Computed values

Experimentally, Hg2GeSe4 (I-4) has a volume of 25.87 Å³/atom (150 K, diffraction).
Task: estimate the r2SCAN+rVV10 result for orthorhombic Hg<sub>2</sub>GeSe<sub>4</sub> [Fddd].
Answer: V/N 27.3 Å³ per atom

Task: estimate the r²SCAN result for tetragonal SnZnK<sub>2</sub>Se<sub>4</sub> [I-42m].
Answer: V/N 27.6 Å³ per atom